{"compound": "anti-Ruddlesden-Popper Ca4Sb2O", "space_group": "I4/mmm", "system": "-3% biaxial strain in the (001) plane, other dimensions held", "method": "PBEsol", "calculated smallest direct gap [eV]": 0.952}
{"compound": "GaAl4P5", "space_group": "I-4m2", "system": "+1% biaxial strain in the (001) plane", "method": "HSE06", "calculated smallest direct gap [eV]": 2.301}
{"compound": "NbSbO5", "space_group": "#9", "system": "-0.8% biaxial strain in the (001) plane", "method": "WC", "calculated smallest direct gap [eV]": 2.124}
{"compound": "Hf2SnSiO8", "space_group": "#119", "system": "+2% biaxial strain in the (001) plane", "method": "PBEsol", "calculated smallest direct gap [eV]": 3.404}
{"compound": "YScAlN3", "space_group": "#44", "method": "PBEsol", "calculated smallest direct gap [eV]": 1.016}
{"compound": "Sr2HfSnO6", "space_group": "#87", "method": "PBE0@PBE", "calculated smallest direct gap [eV]": 6.338}
{"compound": "h-BN", "space_group": "P63/mmc", "method": "WC", "calculated smallest direct gap [eV]": 3.536, "lab value": "BN (hexagonal (layered), P63/mmc): smallest direct gap = 6.42 eV (film, 300 K, photocurrent excitation spectroscopy)"}
{"compound": "TiSi2O6", "space_group": "#21", "system": "on the lattice of SnSi2O6", "method": "PBEsol", "calculated smallest direct gap [eV]": 4.118}